Calculated properties

Task: estimate the r2SCAN meta-GGA result for monoclinic Mg6SSe2Te3 (Pm) (biaxial ε∥ = -1.2%, (100) plane) (remark: without LO-TO splitting).
Answer: ω_max(Γ) 336 cm-1

Task: estimate the DFT (PBEsol) result for tetragonal Hg4Po2SSe (I-4) (remark: without LO-TO splitting).
Answer: ω_max(Γ) 230 cm-1

Task: estimate the DFT (PBEsol) result for Cd3ZnS2Te2 (P3m1) (at 3 GPa) (remark: without LO-TO splitting).
Answer: ω_max(Γ) 322 cm-1

Q: What does r2SCAN meta-GGA give for trigonal As3Ga8P4Sb (P3m1) (constrained to the In8P4As3Sb lattice) (remark: without LO-TO splitting)?
A: The ω_max(Γ) is 290 cm-1.

Q: What does DFT (PBEsol) give for tetragonal Ir2MgTa (P4/mmm) (remark: without LO-TO splitting)?
A: The ω_max(Γ) is 311 cm-1.

Q: What does r2SCAN meta-GGA give for tetragonal CuO4Pb2Zn (P4/mmm) (remark: without LO-TO splitting)?
A: The ω_max(Γ) is 757 cm-1.

Q: What does DFT (PBEsol) give for tetragonal Al5CoLa (P4/mmm) (under 3 GPa) (remark: without LO-TO splitting)?
A: The ω_max(Γ) is 388 cm-1.

Q: What does PET-OMAD-S (machine-learned potential) give for hexagonal Ga3IrRh2Sc3 (P-62m) (remark: without LO-TO splitting)?
A: The ω_max(Γ) is 259 cm-1.

Q: What does DFT (PBEsol) give for rhombohedral Cl6CsInK2 (R3) (biaxial ε∥ = -1%, (0001) plane) (remark: without LO-TO splitting)?
A: The ω_max(Γ) is 262 cm-1.

Q: What does PET-OMat-S (machine-learned potential) give for monoclinic Mg2MoO8Sc2W (C2/m) (-0.75% strain applied along the [010] axis) (remark: not the ground state; doubtful: it relaxed to a cell whose proportions differ from the given one's by over 8%; without LO-TO splitting)?
A: The ω_max(Γ) is 587 cm-1.

Q: What does r2SCAN meta-GGA give for orthorhombic CaO2 (Immm) (under 2.5 GPa) (remark: without LO-TO splitting)?
A: The ω_max(Γ) is 914 cm-1.

Task: estimate the PET-OMAD-S (machine-learned potential) result for orthorhombic IrNbZr2 (Ama2) (remark: without LO-TO splitting).
Answer: ω_max(Γ) 249 cm-1

Task: estimate the HSE06+D3(BJ) result for trigonal MoS3Se5W3 (P3m1) (under 1.5 GPa) (remark: without LO-TO splitting).
Answer: ω_max(Γ) 449 cm-1

Q: What does r2SCAN meta-GGA give for rhombohedral Al5As3N2 (R3m) (remark: without LO-TO splitting)?
A: The ω_max(Γ) is 697 cm-1.

Task: estimate the DFT (PBEsol) result for tetragonal AlHfV (P4/nmm) (remark: without LO-TO splitting).
Answer: ω_max(Γ) 364 cm-1

Q: What does DFT (PBEsol) give for tetragonal LaPtSi (I41md) (remark: without LO-TO splitting)?
A: The ω_max(Γ) is 339 cm-1.

Q: What does vdW-DF2 give for tetragonal CoGe2IrLu (I-4m2) (remark: without LO-TO splitting)?
A: The ω_max(Γ) is 278 cm-1.

Task: estimate the DFT (PBEsol) result for monoclinic Cd3Ge3S2Se2Te2 (Cm) (remark: doubtful: differences from other cells or methods may come from unequal k-meshes, smearings or other settings; without LO-TO splitting).
Answer: ω_max(Γ) 228 cm-1

Q: What does r2SCAN+D3(BJ) give for wurtzite BP (P63mc) (-3.6% uniaxial strain along [0001]) (remark: without LO-TO splitting)?
A: The ω_max(Γ) is 872 cm-1.
When unstrained BP (zinc blende, F-43m) is measured, the highest zone-centre phonon is 794 cm⁻¹ (300 K, Raman scattering).

Task: estimate the r2SCAN meta-GGA result for tetragonal Cl5Cs4Tl (I4) (-2.4% strain applied along the [100] axis) (remark: without LO-TO splitting).
Answer: ω_max(Γ) 131 cm-1

Q: What does DFT (PBEsol) give for tetragonal Fe6GeZn (P4/mmm) (biaxial ε∥ = -0.8%, (001) plane) (remark: without LO-TO splitting)?
A: The ω_max(Γ) is 305 cm-1.

Q: What does HSE06 hybrid DFT give for tetragonal AlBCu2S4 (I-4) (+1.6% (001) biaxial strain, out-of-plane dimension fixed) (remark: without LO-TO splitting)?
A: The ω_max(Γ) is 617 cm-1.

Q: What does rVV10 give for monoclinic GeSe4Sn3 (Pm) (-0.75% strain applied along the [010] axis) (remark: without LO-TO splitting)?
A: The ω_max(Γ) is 191 cm-1.

Q: What does rVV10 give for rhombohedral HgI4Sr2 (R-3m) (remark: without LO-TO splitting)?
A: The ω_max(Γ) is 153 cm-1.

Task: estimate the SevenNet-l3i5+D3(BJ) (machine-learned potential) result for alpha-Cl2Mg (under +5.4% shear between [1-100] and [11-20]) (remark: without LO-TO splitting).
Answer: ω_max(Γ) 335 cm-1

Q: What does r2SCAN meta-GGA give for orthorhombic Ba3CaTe4 (Cmmm) (biaxial ε∥ = -1%, (001) plane) (remark: without LO-TO splitting)?
A: The ω_max(Γ) is 154 cm-1.

Q: What does vdW-DF-cx give for monoclinic I2O2Pb2Sr (C2/m) (remark: without LO-TO splitting)?
A: The ω_max(Γ) is 407 cm-1.

Q: What does PET-MAD-S 1.6+D3(BJ) (machine-learned potential) give for Cd3Zn3SeTe5 (P3m1) (remark: without LO-TO splitting)?
A: The ω_max(Γ) is 221 cm-1.

Task: estimate the DFT (PBEsol) result for HgCN2 (R-3m) (remark: without LO-TO splitting).
Answer: ω_max(Γ) 1972 cm-1

Q: What does r2SCAN meta-GGA give for orthorhombic Al2InP3 (Imm2) (under 2 GPa) (remark: without LO-TO splitting)?
A: The ω_max(Γ) is 458 cm-1.

Task: estimate the r2SCAN meta-GGA result for tetragonal F4MgRbTl (I4mm) (+2.4% (001) biaxial strain, out-of-plane dimension fixed) (remark: without LO-TO splitting).
Answer: ω_max(Γ) 463 cm-1

Q: What does HSE06+D3 give for rhombohedral I6Li2Ti (R-3) (remark: without LO-TO splitting)?
A: The ω_max(Γ) is 283 cm-1.